Formula  Space group  Case  Method  Remark  Result  experiment
Ge2SnTe4  P-1, #2  substitutional Sb on the Ge site (Sb_Ge), sublattice concentration 1/10  DFT-PBEsol  -  substitution energy E_sub 0.0 eV  -
TiCoPtAl  I-4m2, #119  -  DFT-r2SCAN  -  a 3.926 Å; unit-cell edge length c 7.036 Å  -
CsRbMgSn  Amm2  -  DD-r2SCANH  -  calculated widest band gap in the vicinity of the Fermi level 0.828 eV; calculated highest occupied to lowest unoccupied eigenvalue gap 0.828 eV  -
Ta5Co  Cmmm, #65  (100) surface plane, slab thickness = 9.1 Å  DFT-HSE06  doubtful: it includes the strain energy of another functional's geometry  specific surface energy 2.4 J/m^2  -
beta-TaNO  -  substitutional Te on the Ta site (Te_Ta), 25% Te-doped  DFT-HSE06  -  calculated widest band gap in the vicinity of the Fermi level 0.622 eV; calculated highest occupied to lowest unoccupied eigenvalue gap 0.000 eV  undoped TaNO (P21/c): band gap 2.4 eV (powder, diffuse reflectance)
Co3Ni4Al7  P4mm  Fe substituting for Al (site 1 of 7), 14.3% Fe  DFT-r2SCAN  -  a 2.846 Å; unit-cell edge length c 19.94 Å  -
AuAsS4  P-1  -  HSE06+D3(BJ)  -  calculated widest band gap in the vicinity of the Fermi level 1.925 eV; calculated highest occupied to lowest unoccupied eigenvalue gap 1.925 eV  -
Sr2PtAl  R3m  neutral Sr interstitial, 28-atom cell  SG4  -  electronic DOS in a window of about ±0.4 eV centered on the Fermi energy 0.828 states/eV per atom  -
Hf2Ni2Si3  P2_1/m, #11  neutral Si monovacancy (V_Si) (6-fold site), 28-atom host supercell, chemical potentials taken from the elemental phases  DFT-r2SCAN  -  defect formation enthalpy ΔH_f 3.3 eV  -
Zr3Pd4P4  Immm, #71  -  MVS  -  electronic DOS in a window of about ±0.4 eV centered on the Fermi energy 0.356 states/eV per atom  -
BiSbSeTe2  Cm, #8  -  r2SCAN+D3(BJ)  -  CBM effective mass 0.10 mₑ  -
ordered LaNi2Ge0.5Si1.5  P-4m2, #115  -  DFT-r2SCAN  -  electronic DOS in a window of about ±0.4 eV centered on the Fermi energy 0.599 states/eV per atom  -
Tl2SnFCl5  I4mm, #107  -  DFT-PBEsol  -  formation energy per atom -1.2 eV/atom  -
TaMnPt2  P4/mmm, #123  -  optB86b-vdW  doubtful: the average over energy may be far from the value at the Fermi level itself, and can even change the other way  electronic DOS in a window of about ±0.4 eV centered on the Fermi energy 0.479 states/eV per atom; degree of spin polarisation around E_F -49.72 %  -
TiCrP  P-62m, #189  -  PET-OMat-S (machine-learned potential)  -  formation energy per atom -1.0 eV/atom  -
TiTa2Ge3Si3  C2  (001) surface, 20.0 Å film  DFT-r2SCAN  -  electronic DOS in a window of about ±0.2 eV centered on the Fermi energy 0.465 states/eV per atom  -
Ga6Se5S  -  nanosheet  DFT-r2SCAN  doubtful  E_vac − E_CBM 3.6 eV  -
Au4Cu5Zn  C2/m, #12  (100) surface plane, slab thickness = 13.4 Å  HSEsol  -  calculated band gap E_g 0.0 eV  -
Pd7Ag6  R-3m, #166  (10-11) surface plane, slab thickness = 8.8 Å  DFT-HSE06  doubtful: it includes the strain energy of another functional's geometry  specific surface energy 1.0 J/m^2  -
TaW2CrN4  P1  neutral W vacancy (site 1 of 2), 32-atom cell  AM05  -  electronic DOS in a window of about ±0.4 eV centered on the Fermi energy 0.426 states/eV per atom; degree of spin polarisation around E_F 6.44 %; total magnetization of the cell 0.621 μB; largest local spin magnetic moment μ_spin 1.672 μB  -
Cs2CdAsH  P21/m  (100) surface, 14.5 Å film  N12-SX  -  calculated band gap E_g 1.2 eV  -
titanium disulfide  C2/m, #12  nanosheet, 3-layer  rVV10  -  electronic DOS in a window of about ±0.2 eV centered on the Fermi energy 0.123 states/eV per atom  -
CaY3Zr2N6  C2/m, #12  (100) surface plane, slab thickness = 14.2 Å  DFT-r2SCAN  -  specific surface energy 1.3 J/m^2  -
ZnAl  P4/nmm, #129  (100) surface plane, slab thickness = 4.2 Å  PET-OMat-S (machine-learned potential)  -  specific surface energy 0.9 J/m^2  -